DFT results

Formula & Space group & System & Theory & Result & expt. \\
\hline
Sr3Ga2N4 & C2/c, monoclinic & holes & HSE06 with spin–orbit coupling & Seebeck coefficient S at T = 600 K and doping concentration 1e+18 cm⁻³ 628 uV/K; Seebeck coefficient S at T = 600 K and doping concentration 1e+19 cm⁻³ 431 uV/K; Seebeck coefficient S at T = 600 K and doping concentration 1e+20 cm⁻³ 242 uV/K; Seebeck coefficient S at T = 600 K and doping concentration 1e+21 cm⁻³ 98 uV/K & - \\
Pr3UO6Cl3 & P63/m, hexagonal & - & DFT (r2SCAN) & phonon cutoff frequency 709 cm⁻¹; centroid of the phonon DOS 261 cm⁻¹; Debye temperature θD from the average phonon frequency 501 K; maximum phonon gap 90 cm⁻¹; zero-point energy (ZPE) 48.5 meV/atom; cV(298 K) 0.320 kJ/(kg K) & - \\
Cu4MnSi2S7 & C2, monoclinic & - & DFT (r2SCAN) & 1D u_rms(Cu) at 0 K 0.053 Å; 1D u_rms(Mn) at 0 K 0.052 Å; 1D u_rms(Si) at 0 K 0.048 Å; 1D u_rms(S) at 0 K 0.050 Å & - \\
gamma-Y2Si2O7 & - & Y 3d5/2 core level & hybrid DFT (HSE06) & binding energy EB (E_VBM = 0) 153.56 eV & - \\
FeSi-type PdGa & - & - & DFT (r2SCAN) & electron–phonon coupling constant λ 0.27; share of the total EPC constant due to the three lowest-frequency phonon branches 21 %; critical temperature for superconductivity 0.00 K; anisotropic Tc 0.00 K; phonon-enhanced Sommerfeld coefficient 1.5 mJ/(K² mol of formula units); DOS at EF summed over both spin channels 0.25 per eV per atom & - \\
Ca3GaN3 & Cmcm, orthorhombic & at T = 300 K & DFT (r2SCAN) & κph ∥ a 5.1 W/(m·K); b-axis lattice thermal conductivity 5.1 W/(m·K); κL along c 6.2 W/(m·K) & - \\
RuAsP & Pmn21, orthorhombic & - & HSE06 with spin–orbit coupling & undoped a-axis Seebeck coefficient at 600 K -158 uV/K; undoped a-axis Seebeck coefficient at 900 K -161 uV/K; intrinsic Seebeck coefficient along the b axis at 600 K 608 uV/K; intrinsic Seebeck coefficient along the b axis at 900 K 444 uV/K; undoped c-axis Seebeck coefficient at 600 K -12 uV/K; undoped c-axis Seebeck coefficient at 900 K -42 uV/K & - \\
Sr-åkermanite (Sr2MgSi2O7) & P-421m, tetragonal & - & DFT (r2SCAN) & static dielectric constant 7.8 & static permittivity 8.3 (polycrystal, microwave measurement) \\